Relaxed structures from a DFT study of Cr on Al's site in AlAs (F-43m)

They can include metastable forms and reference structures, such as a clean host or a free molecule. Learned potentials proposed many of the starting structures, and made any amorphous part.

A periodic cell (Al26As27Cr, atomic moments summing to 2.7 μB), relaxed in r2SCAN with forces of up to 0.16 eV/Å left:
54
Lattice="-8.5181 0 8.5181 0 8.5181 8.5181 -8.5181 8.5181 0" pbc="T T T"
Al -5.685 5.699 0.016
Al -2.844 0.022 2.848
Al -5.691 2.855 2.836
Al -2.841 5.657 2.83
Al -8.518 5.696 2.857
Al -5.643 8.518 2.894
Al -8.507 11.347 2.855
As -4.278 4.27 4.266
As -7.101 7.11 4.284
As -9.946 9.948 4.274
Al -5.694 0.031 5.685
Al -2.848 2.857 5.685
Al -11.356 5.681 5.693
Al -5.704 5.666 5.702
Al -0.023 5.705 5.681
Al -8.526 8.525 5.696
Al -2.874 8.521 5.655
Al -5.682 11.363 5.694
As -7.122 4.239 7.122
As -9.947 7.11 7.113
As -4.278 7.106 7.096
As -7.106 9.948 7.112
As -12.782 9.953 7.102
As -9.948 12.798 7.107
Cr -8.529 0.083 8.536
Al -8.528 5.681 8.529
Al -2.846 5.704 8.518
Al -11.373 8.523 8.526
Al -5.683 8.523 8.526
Al -14.205 11.343 8.545
Al -2.843 11.34 8.507
Al -8.53 11.366 8.524
As -9.933 4.235 9.932
As -7.105 7.107 9.943
As -9.949 9.945 9.94
As -4.268 9.949 9.945
As -12.779 12.791 9.946
As -7.114 12.796 9.939
As -9.927 15.64 9.938
As -12.777 7.104 9.956
As -15.556 9.901 10.018
Al -5.685 5.689 11.363
Al -8.53 8.52 11.358
Al -11.356 11.366 11.367
As -9.964 7.104 12.763
As -12.776 9.963 12.792
As -7.109 9.951 12.768
As -15.619 12.796 12.795
As -9.939 12.789 12.787
As -12.784 15.626 12.794
Al -8.541 11.34 14.204
As -9.994 9.904 15.565
As -12.786 12.791 15.627
As -15.643 15.648 15.637

A periodic cell (Al26As27Cr, charge +1, net moment 2 μB), relaxed in HSE06:
54
Lattice="-8.5181 0 8.5181 0 8.5181 8.5181 -8.5181 8.5181 0" pbc="T T T"
Al -2.844 2.833 0.026
Al -5.662 5.652 0.024
Al -0.045 2.837 2.83
Al -2.851 5.677 2.836
Al -5.684 8.506 2.834
Al -2.871 0.042 2.851
Al -8.5 5.653 2.857
As -4.269 4.262 4.25
As -7.105 7.102 4.253
As -9.944 9.935 4.265
Al -5.667 0.043 5.649
Al -0.041 5.654 5.645
Al -8.498 2.832 5.678
Al -2.85 2.843 5.666
Al -5.685 5.678 5.665
Al -8.525 8.509 5.678
Al -2.848 8.507 5.672
Al -5.69 11.34 5.673
As -7.109 4.271 7.088
As -9.948 7.096 7.09
As -4.276 7.104 7.085
As -12.768 9.936 7.091
As -7.109 9.934 7.09
As -9.944 12.766 7.092
Al -5.687 2.838 8.47
Al -8.528 5.681 8.509
Al -2.876 5.654 8.473
Al -11.358 8.509 8.513
Al -5.698 8.51 8.508
Al -8.526 11.343 8.511
Cr -8.518 16.955 8.518
As -9.948 4.271 9.93
As -12.781 7.101 9.933
As -7.11 7.095 9.928
As -15.652 9.924 9.9
As -9.946 9.934 9.928
As -4.285 9.938 9.926
As -12.794 12.759 9.934
As -7.111 12.768 9.928
As -9.977 15.595 9.954
Al -5.698 5.671 11.339
Al -8.529 8.51 11.34
Al -11.363 11.339 11.348
Al -5.687 11.36 11.353
As -9.95 7.104 12.764
As -12.785 9.936 12.771
As -7.113 9.938 12.756
As -15.622 12.759 12.761
As -9.95 12.757 12.778
As -12.785 15.596 12.77
Al -11.356 14.185 14.2
As -9.911 9.91 15.649
As -12.777 12.756 15.605
As -15.598 15.594 15.581

A periodic cell (Al26As27Cr, charge -1, net moment 4 μB), relaxed in HSE06:
54
Lattice="-8.5181 0 8.5181 0 8.5181 8.5181 -8.5181 8.5181 0" pbc="T T T"
Cr -8.51 8.516 0.007
As -7.097 7.101 4.246
As -9.933 9.942 4.242
As -4.26 4.261 4.258
Al -5.679 5.69 5.681
Al -8.516 8.518 5.668
Al -11.363 11.339 5.676
Al -8.508 14.185 5.679
As -7.096 4.267 7.096
As -9.941 7.107 7.097
As -4.242 7.101 7.097
As -12.799 9.941 7.104
As -7.092 9.941 7.094
As -9.945 12.767 7.091
Al -8.517 5.68 8.518
Al -11.372 8.518 8.52
Al -5.663 8.518 8.516
Al -14.212 11.363 8.549
Al -8.518 11.356 8.518
Al -11.35 14.189 8.531
Al -5.686 14.19 8.503
As -9.941 4.267 9.94
As -12.795 7.102 9.938
As -7.094 7.106 9.94
As -9.944 9.941 9.942
As -4.237 9.941 9.932
As -12.778 12.783 9.935
As -7.091 12.769 9.944
As -9.926 15.562 9.934
As -15.588 9.983 9.977
Al -14.208 8.554 11.349
Al -17.008 11.367 11.349
Al -11.325 17.01 11.328
Al -11.359 5.69 11.355
Al -8.519 8.518 11.369
Al -5.674 11.339 11.359
Al -11.367 11.362 11.369
Al -14.189 14.197 11.364
Al -8.53 14.186 11.357
As -9.94 7.101 12.788
As -12.774 9.931 12.779
As -7.103 9.942 12.793
As -15.616 12.784 12.776
As -9.935 12.782 12.781
As -12.776 15.64 12.779
Al -11.341 8.553 14.209
Al -14.184 11.363 14.188
Al -8.547 11.363 14.209
Al -11.363 14.196 14.192
Al -14.23 17.01 14.226
As -9.96 9.976 15.585
As -12.773 12.783 15.622
As -15.63 15.561 15.618
Al -11.339 11.36 17.004

A periodic cell (Al26As27Cr, charge -2, net moment 5 μB), relaxed in HSE06:
54
Lattice="-8.5181 0 8.5181 0 8.5181 8.5181 -8.5181 8.5181 0" pbc="T T T"
As -7.103 7.103 4.247
As -9.943 9.946 4.247
As -4.26 4.266 4.258
Al -5.685 5.692 5.683
Al -8.52 8.522 5.665
Al -11.353 11.357 5.684
As -7.095 4.253 7.095
As -9.939 7.1 7.097
As -4.247 7.101 7.102
As -12.79 9.946 7.092
As -7.095 9.943 7.096
As -9.939 12.794 7.096
Al -8.518 5.665 8.518
Al -11.372 8.522 8.515
Al -5.664 8.521 8.522
Al -8.518 11.371 8.518
Cr -8.518 17.023 8.525
Al -14.216 11.34 8.559
Al -11.341 14.211 8.561
As -9.94 4.252 9.943
As -12.79 7.103 9.933
As -7.097 7.099 9.94
As -9.941 9.943 9.94
As -4.245 9.945 9.944
As -12.781 12.777 9.931
As -7.097 12.794 9.937
As -15.597 9.961 9.956
As -9.967 15.593 9.968
Al -14.219 8.562 11.336
Al -16.993 11.339 11.339
Al -8.56 14.212 11.342
Al -11.345 16.997 11.347
Al -11.353 5.692 11.351
Al -8.515 8.521 11.371
Al -11.37 11.363 11.374
Al -5.685 11.357 11.351
Al -14.19 14.184 11.364
As -9.934 7.101 12.788
As -12.775 9.923 12.779
As -7.093 9.944 12.789
As -15.621 12.777 12.774
As -9.928 12.775 12.784
As -12.777 15.618 12.778
Al -11.332 8.56 14.221
Al -8.559 11.336 14.218
Al -14.18 11.363 14.184
Al -16.992 14.213 14.213
Al -11.362 14.182 14.191
Al -14.209 16.997 14.208
As -9.951 9.956 15.601
As -12.77 12.775 15.626
As -15.59 15.596 15.589
Al -11.334 11.336 16.994
Al -14.213 14.213 16.992

A periodic cell (Al26As27Cr, charge +3), relaxed in HSE06:
54
Lattice="-8.5181 0 8.5181 0 8.5181 8.5181 -8.5181 8.5181 0" pbc="T T T"
Al -2.881 2.89 0.087
Al -5.649 5.653 0.075
Al -5.672 2.857 2.848
Al -2.877 0.083 2.879
Al -0.081 2.883 2.876
Al -8.45 5.653 2.868
Al -2.856 5.678 2.857
Al -5.649 8.459 2.871
As -4.256 4.254 4.262
As -7.102 7.108 4.278
As -9.922 9.924 4.286
Al -5.638 0.084 5.639
Al -8.438 2.888 5.638
Al -0.072 5.652 5.648
Al -2.876 8.456 5.641
Al -2.842 2.852 5.672
Al -11.339 5.692 5.697
Al -5.663 5.676 5.66
Al -8.508 8.511 5.71
Al -5.694 11.345 5.693
As -7.106 4.293 7.106
As -9.935 7.106 7.101
As -4.281 7.11 7.103
As -12.749 9.925 7.112
As -7.099 9.94 7.099
As -9.925 12.752 7.109
Al -5.64 2.885 8.432
Al -2.87 5.65 8.44
Al -8.517 5.714 8.518
Al -11.326 8.513 8.527
Al -5.709 8.515 8.512
Al -8.515 11.326 8.52
Cr -8.509 16.978 8.527
As -15.732 9.845 9.811
As -9.928 4.294 9.932
As -12.756 7.11 9.935
As -7.101 7.107 9.935
As -9.937 9.941 9.938
As -4.285 9.926 9.927
As -7.107 12.755 9.93
As -9.9 15.684 9.887
As -12.779 12.779 9.953
Al -5.697 5.693 11.339
Al -8.524 8.516 11.327
Al -11.344 11.345 11.343
As -9.932 7.111 12.756
As -7.11 9.927 12.753
As -12.779 9.967 12.776
As -15.601 12.779 12.776
As -9.956 12.778 12.777
As -12.777 15.596 12.777
As -12.777 12.779 15.599
As -15.659 15.686 15.661
As -9.804 9.821 15.762

A periodic cell (Al26As27Cr, charge -3), relaxed in HSE06:
54
Lattice="-8.5181 0 8.5181 0 8.5181 8.5181 -8.5181 8.5181 0" pbc="T T T"
Al -5.707 8.514 2.826
As -4.249 4.252 4.268
As -7.091 7.085 4.26
As -9.922 9.938 4.266
Al -11.34 5.658 5.702
Al -5.687 5.668 5.7
Al -8.498 8.508 5.686
Al -11.341 11.333 5.703
As -7.092 4.238 7.101
As -9.923 7.103 7.119
As -4.238 7.081 7.106
As -12.788 9.928 7.115
As -7.076 9.948 7.092
As -9.922 12.775 7.107
Cr -8.515 0.009 8.526
Al -8.507 5.649 8.53
Al -11.353 8.508 8.539
Al -5.664 8.51 8.514
Al -8.506 11.345 8.529
Al -5.723 14.21 8.491
Al -14.226 11.334 8.576
Al -11.3 14.202 8.556
As -9.932 4.237 9.95
As -12.787 7.086 9.942
As -7.091 7.108 9.937
As -15.621 9.892 9.936
As -4.237 9.933 9.944
As -12.773 12.781 9.937
As -7.094 12.784 9.943
As -9.883 15.631 9.91
As -9.942 9.944 9.961
Al -11.339 5.671 11.347
Al -16.981 11.327 11.336
Al -8.541 14.205 11.336
Al -11.308 16.991 11.343
Al -8.518 8.507 11.371
Al -5.683 11.339 11.353
Al -11.355 11.359 11.386
Al -14.198 14.176 11.356
As -9.93 7.08 12.79
As -12.769 9.904 12.784
As -7.092 9.936 12.788
As -15.615 12.782 12.766
As -9.927 12.786 12.801
As -12.766 15.618 12.784
Al -11.314 8.512 14.226
Al -8.556 11.328 14.228
Al -14.179 11.361 14.187
Al -16.994 14.201 14.233
Al -14.227 16.987 14.228
As -9.919 9.897 15.627
As -12.766 12.78 15.636
As -15.662 15.637 15.658
Al -11.314 11.33 16.996

A periodic cell (Al26As27Cr, charge +3, net moment 2 μB), relaxed in HSE06:
54
Lattice="-8.5181 0 8.5181 0 8.5181 8.5181 -8.5181 8.5181 0" pbc="T T T"
Al -2.836 2.853 0.04
Al -5.657 5.667 0.029
Al -5.671 2.865 2.848
Al -0.039 2.854 2.844
Al -2.866 0.03 2.864
Al -8.496 5.667 2.858
As -4.257 4.271 4.261
As -7.103 7.1 4.257
As -9.95 9.937 4.266
Al -5.652 0.03 5.654
Al -8.482 2.853 5.68
Al -2.844 2.859 5.673
Al -11.355 5.673 5.681
Al -5.676 5.712 5.673
Al -0.028 5.665 5.66
Al -8.533 8.542 5.678
Al -5.684 11.366 5.684
As -7.092 4.277 7.089
As -9.943 7.076 7.095
As -4.262 7.103 7.098
As -12.767 9.938 7.085
As -7.104 9.914 7.103
As -9.938 12.761 7.095
Al -5.675 2.855 8.474
Al -8.516 5.7 8.519
Al -2.862 5.665 8.484
Al -11.357 8.542 8.504
Al -5.678 8.543 8.533
Al -8.518 11.374 8.518
Cr -8.509 16.972 8.527
As -9.943 4.277 9.947
As -12.775 7.1 9.937
As -7.092 7.079 9.943
As -15.641 9.942 9.91
As -9.932 9.914 9.933
As -12.779 12.754 9.936
As -7.099 12.76 9.94
As -4.268 9.941 9.951
As -9.963 15.601 9.953
Al -11.358 5.712 11.364
Al -14.198 8.537 11.355
Al -8.502 8.543 11.359
Al -11.353 11.365 11.352
Al -14.2 14.19 11.356
As -9.933 7.104 12.778
As -12.776 9.931 12.779
As -7.086 9.94 12.771
As -15.616 12.755 12.775
As -9.938 12.75 12.78
As -12.777 15.585 12.777
Al -11.35 8.538 14.204
As -12.774 12.75 15.619
As -15.595 15.602 15.597
As -9.902 9.929 15.655

A periodic cell (Al26As27Cr, charge -3, net moment 4 μB), relaxed in HSE06:
54
Lattice="-8.5181 0 8.5181 0 8.5181 8.5181 -8.5181 8.5181 0" pbc="T T T"
As -7.095 7.103 4.245
As -4.26 4.262 4.259
As -9.934 9.944 4.252
Al -5.687 5.682 5.685
Al -8.508 8.513 5.67
Al -11.349 11.347 5.686
As -7.096 4.254 7.095
As -9.934 7.11 7.104
As -4.244 7.101 7.095
As -12.788 9.944 7.1
As -7.091 9.95 7.093
As -9.938 12.79 7.099
Cr -8.516 0.008 8.519
Al -8.515 5.662 8.52
Al -11.368 8.513 8.527
Al -5.668 8.512 8.51
Al -8.517 11.358 8.519
Al -14.213 11.344 8.565
Al -11.338 14.204 8.559
As -9.939 4.255 9.943
As -12.793 7.102 9.94
As -7.1 7.112 9.934
As -9.942 9.95 9.944
As -4.248 9.943 9.937
As -12.778 12.785 9.935
As -7.098 12.791 9.937
As -15.586 9.973 9.968
As -9.964 15.591 9.966
Al -14.216 8.558 11.341
Al -16.988 11.343 11.344
Al -8.557 14.207 11.342
Al -11.34 16.997 11.346
Al -11.351 5.682 11.351
Al -8.525 8.512 11.369
Al -5.688 11.348 11.35
Al -11.367 11.358 11.373
Al -14.197 14.186 11.357
As -9.941 7.101 12.791
As -12.777 9.932 12.778
As -7.1 9.944 12.787
As -15.62 12.787 12.773
As -9.932 12.785 12.782
As -12.776 15.619 12.777
Al -11.338 8.556 14.213
Al -8.564 11.341 14.213
Al -14.186 11.359 14.182
Al -16.996 14.204 14.212
Al -11.356 14.185 14.198
Al -14.212 16.996 14.209
As -9.967 9.97 15.588
As -12.775 12.783 15.622
As -15.591 15.591 15.586
Al -11.338 11.342 16.991
Al -14.217 14.207 16.994

A periodic cell (Al26As27Cr, charge +1, net moment 2 μB), relaxed in DD-RSH-CAM:
54
Lattice="-8.5181 0 8.5181 0 8.5181 8.5181 -8.5181 8.5181 0" pbc="T T T"
Al -2.834 2.822 0.013
Al -5.645 5.646 0.019
Al -0.04 2.836 2.82
Al -2.857 5.68 2.837
Al -5.674 8.516 2.844
Al -2.876 0.053 2.853
Al -8.508 5.645 2.873
As -4.268 4.254 4.252
As -7.11 7.107 4.252
As -9.944 9.941 4.262
Al -5.665 0.053 5.644
Al -0.041 5.654 5.631
Al -2.842 2.847 5.673
Al -11.356 5.674 5.682
Al -5.685 5.68 5.658
Al -8.529 8.51 5.679
Al -2.847 8.521 5.674
Al -5.691 11.345 5.676
As -7.108 4.272 7.079
As -9.943 7.093 7.093
As -4.28 7.106 7.082
As -12.771 9.941 7.092
As -7.11 9.934 7.092
As -9.939 12.78 7.096
Al -5.697 2.838 8.473
Al -8.526 5.674 8.511
Al -2.888 5.654 8.472
Al -11.357 8.51 8.508
Al -5.696 8.51 8.511
Al -8.528 11.345 8.51
Cr -8.514 16.932 8.522
As -9.956 4.271 9.931
As -12.78 7.107 9.93
As -7.111 7.096 9.926
As -15.617 9.938 9.934
As -9.945 9.933 9.928
As -4.288 9.945 9.928
As -12.802 12.756 9.934
As -7.118 12.783 9.921
As -10.026 15.543 10.006
Al -5.702 5.676 11.336
Al -8.525 8.51 11.343
Al -11.36 11.345 11.347
Al -5.696 11.37 11.345
As -9.953 7.107 12.762
As -12.78 9.947 12.774
As -7.112 9.944 12.754
As -15.621 12.756 12.753
As -9.953 12.751 12.792
As -12.788 15.601 12.767
Al -8.513 11.34 14.205
As -15.545 15.543 15.532
As -9.929 9.913 15.631
As -12.764 12.751 15.603

A periodic cell (Al26As27Cr, net moment 3 μB), relaxed in DD-RSH-CAM:
54
Lattice="-8.5181 0 8.5181 0 8.5181 8.5181 -8.5181 8.5181 0" pbc="T T T"
Al -5.682 5.681 0.003
Al -2.85 0.026 2.834
Al -2.834 5.643 2.821
Al -8.519 5.68 2.841
Al -8.502 11.332 2.834
Al -5.64 8.489 2.88
As -4.268 4.247 4.251
As -7.098 7.084 4.271
As -9.936 9.938 4.261
Al -2.893 8.496 5.625
Al -5.687 0.026 5.669
Al -2.844 2.835 5.674
Al -5.698 5.643 5.685
Al -0.018 5.684 5.666
Al -8.523 8.505 5.679
Al -5.69 11.357 5.673
As -7.116 4.216 7.096
As -9.941 7.085 7.096
As -4.285 7.088 7.082
As -12.777 9.938 7.1
As -7.109 9.939 7.092
As -9.947 12.781 7.09
Cr -8.53 0.071 8.509
Al -8.527 5.646 8.51
Al -2.852 5.684 8.5
Al -11.36 8.505 8.514
Al -5.695 8.506 8.508
Al -14.207 11.33 8.534
Al -8.526 11.359 8.511
As -9.939 4.216 9.922
As -12.767 7.084 9.941
As -7.114 7.085 9.923
As -9.946 9.94 9.927
As -4.274 9.939 9.917
As -12.782 12.779 9.925
As -7.106 12.781 9.932
As -9.951 15.61 9.942
As -15.548 9.891 10.011
Al -5.691 5.669 11.345
Al -8.53 8.507 11.341
Al -5.691 11.35 11.346
Al -11.365 11.356 11.347
As -9.954 7.088 12.751
As -7.12 9.939 12.761
As -12.787 9.953 12.769
As -15.628 12.781 12.774
As -9.947 12.782 12.762
As -12.787 15.613 12.769
Al -8.558 11.337 14.183
Al -11.364 14.187 14.193
As -10.03 9.91 15.521
As -12.794 12.782 15.61
As -15.615 15.611 15.604
Al -11.369 11.336 16.999

A periodic cell (Al26As27Cr, charge -1, net moment 4 μB), relaxed in DD-RSH-CAM:
54
Lattice="-8.5181 0 8.5181 0 8.5181 8.5181 -8.5181 8.5181 0" pbc="T T T"
Cr -8.511 8.519 0.007
As -7.099 7.1 4.246
As -9.936 9.94 4.242
As -4.26 4.26 4.258
Al -5.678 5.69 5.68
Al -8.517 8.518 5.667
Al -11.362 11.339 5.676
Al -8.504 14.181 5.676
As -7.095 4.268 7.096
As -9.941 7.107 7.097
As -4.242 7.099 7.099
As -12.799 9.94 7.1
As -7.093 9.94 7.095
As -9.946 12.768 7.09
Al -8.517 5.681 8.518
Al -11.373 8.518 8.52
Al -5.663 8.518 8.517
Al -14.203 11.368 8.545
Al -8.518 11.358 8.518
Al -11.354 14.184 8.536
As -9.941 4.268 9.94
As -12.795 7.1 9.937
As -7.094 7.107 9.94
As -9.942 9.94 9.941
As -4.238 9.94 9.936
As -12.779 12.782 9.938
As -7.091 12.77 9.945
As -15.567 10.005 9.996
As -9.947 15.551 9.954
Al -11.333 17.004 11.336
Al -11.359 5.69 11.355
Al -8.518 8.518 11.369
Al -14.201 8.55 11.356
Al -5.674 11.339 11.359
Al -17.012 11.372 11.358
Al -11.364 11.362 11.367
Al -14.188 14.199 11.364
Al -8.534 14.182 11.36
As -9.938 7.099 12.788
As -12.774 9.936 12.78
As -7.1 9.94 12.793
As -15.613 12.783 12.775
As -9.938 12.782 12.782
As -12.776 15.636 12.778
Al -11.349 8.549 14.202
Al -14.186 11.362 14.19
Al -8.543 11.368 14.2
Al -11.363 14.198 14.192
Al -14.221 17.005 14.218
As -9.981 9.998 15.565
As -12.772 12.782 15.618
As -15.609 15.55 15.598
Al -11.348 11.365 17.008
Al -14.2 14.185 17.017

A periodic cell (Al26As27Cr, charge -2, net moment 5 μB), relaxed in DD-RSH-CAM:
54
Lattice="-8.5181 0 8.5181 0 8.5181 8.5181 -8.5181 8.5181 0" pbc="T T T"
As -7.099 7.101 4.239
As -9.943 9.945 4.247
As -4.26 4.273 4.258
Al -5.689 5.693 5.687
Al -8.517 8.518 5.663
Al -11.351 11.36 5.684
As -7.096 4.249 7.096
As -9.94 7.101 7.096
As -4.24 7.1 7.098
As -12.789 9.946 7.092
As -7.097 9.944 7.097
As -9.939 12.801 7.097
Al -8.517 5.665 8.518
Al -11.373 8.518 8.519
Al -5.662 8.518 8.517
Al -8.518 11.376 8.518
Cr -8.516 17.021 8.524
Al -14.214 11.34 8.562
Al -11.344 14.21 8.567
As -9.939 4.249 9.94
As -12.797 7.101 9.937
As -7.095 7.101 9.94
As -9.939 9.944 9.939
As -4.247 9.944 9.944
As -12.782 12.773 9.928
As -7.098 12.803 9.938
As -15.588 9.974 9.966
As -9.978 15.585 9.978
Al -11.349 5.692 11.348
Al -14.217 8.568 11.336
Al -16.992 11.34 11.34
Al -5.686 11.36 11.349
Al -8.568 14.211 11.344
Al -11.347 16.992 11.349
Al -8.519 8.518 11.374
Al -11.37 11.363 11.374
Al -14.189 14.18 11.366
As -9.937 7.099 12.796
As -12.775 9.922 12.779
As -7.092 9.945 12.788
As -15.626 12.774 12.773
As -9.924 12.772 12.784
As -12.777 15.622 12.778
Al -11.333 8.566 14.22
Al -8.561 11.336 14.217
Al -14.18 11.363 14.184
Al -16.987 14.211 14.211
Al -11.363 14.178 14.19
Al -14.207 16.993 14.207
As -9.961 9.968 15.593
As -12.769 12.773 15.63
As -15.579 15.586 15.577
Al -11.336 11.336 16.993
Al -14.211 14.211 16.986

A periodic cell (Al26As27Cr, charge +3), relaxed in DD-RSH-CAM with forces of up to 0.20 eV/Å left:
54
Lattice="-8.5181 0 8.5181 0 8.5181 8.5181 -8.5181 8.5181 0" pbc="T T T"
Al -2.829 2.842 0.025
Al -5.663 5.676 0.029
Al -0.032 2.846 2.839
Al -5.668 2.864 2.839
Al -2.863 0.025 2.861
Al -8.503 5.677 2.85
As -4.256 4.261 4.261
As -7.098 7.097 4.256
As -9.943 9.931 4.265
Al -5.656 0.045 5.657
Al -8.494 2.846 5.689
Al -2.836 2.854 5.672
Al -5.678 5.703 5.677
Al -0.033 5.673 5.661
Al -8.53 8.538 5.679
Al -5.684 11.366 5.683
As -7.099 4.272 7.094
As -9.945 7.075 7.097
As -4.259 7.102 7.093
As -12.764 9.94 7.091
As -7.102 9.912 7.101
As -9.936 12.761 7.098
Al -5.682 2.852 8.482
Al -8.519 5.703 8.523
Al -2.855 5.673 8.49
Al -11.356 8.547 8.509
Al -5.679 8.54 8.529
Al -8.517 11.37 8.517
Cr -8.492 16.96 8.529
As -9.94 4.264 9.939
As -12.772 7.098 9.941
As -7.094 7.079 9.945
As -15.663 9.911 9.877
As -9.936 9.92 9.937
As -4.268 9.935 9.943
As -12.781 12.758 9.935
As -7.102 12.76 9.939
As -9.934 15.642 9.921
Al -11.358 5.7 11.359
Al -14.204 8.543 11.35
Al -8.507 8.548 11.358
Al -11.356 11.372 11.356
Al -14.199 14.195 11.361
As -9.941 7.102 12.771
As -12.773 9.929 12.779
As -7.092 9.944 12.765
As -15.621 12.756 12.778
As -9.936 12.754 12.784
As -12.787 15.597 12.785
Al -11.34 8.547 14.214
Al -11.361 14.197 14.197
As -12.778 12.751 15.622
As -15.625 15.639 15.621
As -9.862 9.89 15.685

A periodic cell (Al26As27Cr, charge -3), relaxed in DD-RSH-CAM with forces of up to 0.13 eV/Å left:
54
Lattice="-8.5181 0 8.5181 0 8.5181 8.5181 -8.5181 8.5181 0" pbc="T T T"
Al -5.692 8.523 2.837
As -4.248 4.244 4.27
As -7.089 7.094 4.254
As -9.922 9.936 4.269
Al -11.341 5.66 5.7
Al -5.687 5.667 5.691
Al -8.496 8.503 5.689
Al -11.328 11.335 5.709
As -7.085 4.246 7.1
As -9.925 7.105 7.118
As -4.242 7.082 7.103
As -12.779 9.931 7.113
As -7.072 9.95 7.089
As -9.918 12.786 7.119
Al -8.507 5.649 8.529
Al -11.348 8.503 8.54
Al -5.67 8.503 8.514
Al -8.506 11.335 8.529
Cr -8.516 17.021 8.523
Al -14.218 11.331 8.565
Al -11.319 14.194 8.555
As -12.786 7.09 9.946
As -7.089 7.105 9.939
As -4.247 9.936 9.946
As -12.775 12.777 9.932
As -7.099 12.793 9.931
As -9.933 4.245 9.956
As -15.596 9.927 9.959
As -9.945 9.946 9.965
As -9.928 15.601 9.956
Al -16.991 11.329 11.344
Al -5.693 11.345 11.348
Al -11.34 5.668 11.354
Al -8.518 8.501 11.368
Al -11.355 11.355 11.382
Al -14.196 14.176 11.357
Al -8.538 14.19 11.353
Al -11.324 17.003 11.353
As -9.931 7.085 12.792
As -12.767 9.912 12.788
As -7.09 9.937 12.784
As -15.622 12.784 12.765
As -9.927 12.781 12.803
As -12.767 15.628 12.784
Al -11.327 8.514 14.216
Al -8.544 11.332 14.222
Al -14.187 11.357 14.184
Al -17 14.191 14.221
Al -14.213 16.999 14.218
As -9.948 9.936 15.602
As -12.765 12.771 15.632
As -15.612 15.604 15.615
Al -11.322 11.333 17.009
Al -14.218 14.196 17.008

A periodic cell (Al26As27Cr, charge +3, net moment 2 μB), relaxed in DD-RSH-CAM:
54
Lattice="-8.5181 0 8.5181 0 8.5181 8.5181 -8.5181 8.5181 0" pbc="T T T"
Al -2.822 2.841 0.018
Al -5.646 5.662 0.026
Al -0.031 2.848 2.834
Al -5.678 2.868 2.84
Al -2.869 0.049 2.865
Al -8.501 5.662 2.87
As -7.101 7.104 4.247
As -4.258 4.27 4.26
As -9.942 9.94 4.267
Al -0.031 5.664 5.649
Al -5.652 0.05 5.651
Al -8.504 2.84 5.695
Al -2.839 2.86 5.678
Al -11.355 5.673 5.681
Al -5.681 5.718 5.674
Al -8.529 8.537 5.679
As -7.096 4.27 7.087
As -9.944 7.076 7.093
As -4.256 7.109 7.091
As -12.764 9.941 7.093
As -7.104 9.92 7.101
As -9.935 12.772 7.098
Al -5.684 2.849 8.481
Al -8.517 5.699 8.519
Al -2.872 5.663 8.479
Al -11.356 8.536 8.509
Al -5.68 8.54 8.528
Al -8.518 11.376 8.518
Cr -8.501 16.944 8.535
As -9.946 4.27 9.943
As -12.785 7.104 9.941
As -7.092 7.079 9.943
As -9.934 9.92 9.934
As -4.27 9.945 9.94
As -15.61 9.961 9.94
As -12.785 12.753 9.932
As -7.103 12.774 9.937
As -10.018 15.548 10.009
Al -11.357 5.717 11.359
Al -5.683 5.672 11.355
Al -8.506 8.539 11.356
Al -14.194 8.559 11.36
Al -11.351 11.369 11.353
As -9.94 7.109 12.784
As -12.772 9.939 12.783
As -7.096 9.945 12.769
As -9.935 12.746 12.79
As -15.621 12.754 12.769
As -12.778 15.597 12.777
Al -11.343 8.567 14.21
Al -14.202 11.369 14.202
As -15.54 15.548 15.541
As -9.912 9.929 15.645
As -12.766 12.747 15.621

A periodic cell (Al26As27Cr, charge -3, net moment 4 μB), relaxed in DD-RSH-CAM:
54
Lattice="-8.5181 0 8.5181 0 8.5181 8.5181 -8.5181 8.5181 0" pbc="T T T"
As -7.094 7.103 4.245
As -4.26 4.262 4.26
As -9.935 9.945 4.251
Al -5.686 5.682 5.685
Al -8.508 8.512 5.669
Al -11.35 11.348 5.686
As -7.095 4.254 7.095
As -9.934 7.111 7.104
As -4.244 7.101 7.095
As -12.789 9.945 7.099
As -7.092 9.949 7.095
As -9.938 12.791 7.098
Cr -8.516 0.009 8.519
Al -8.516 5.662 8.52
Al -11.369 8.513 8.527
Al -5.666 8.512 8.511
Al -8.517 11.358 8.519
Al -14.208 11.348 8.565
Al -11.342 14.201 8.56
As -9.939 4.255 9.943
As -12.793 7.102 9.941
As -7.1 7.112 9.934
As -9.942 9.949 9.943
As -4.247 9.944 9.937
As -12.777 12.784 9.936
As -7.098 12.792 9.938
As -15.576 9.984 9.978
As -9.975 15.582 9.977
Al -14.212 8.558 11.345
Al -16.988 11.346 11.348
Al -8.559 14.204 11.345
Al -11.345 16.995 11.35
Al -11.352 5.681 11.352
Al -8.525 8.512 11.37
Al -5.687 11.348 11.351
Al -11.367 11.357 11.373
Al -14.197 14.186 11.357
As -9.942 7.101 12.791
As -12.776 9.933 12.778
As -7.1 9.945 12.787
As -15.618 12.786 12.774
As -9.934 12.785 12.781
As -12.776 15.617 12.777
Al -11.342 8.556 14.209
Al -8.565 11.345 14.21
Al -14.185 11.357 14.183
Al -16.995 14.201 14.208
Al -11.355 14.185 14.199
Al -14.207 16.995 14.205
As -9.976 9.98 15.578
As -12.775 12.783 15.621
As -15.58 15.581 15.575
Al -11.342 11.346 16.991
Al -14.212 14.204 16.993
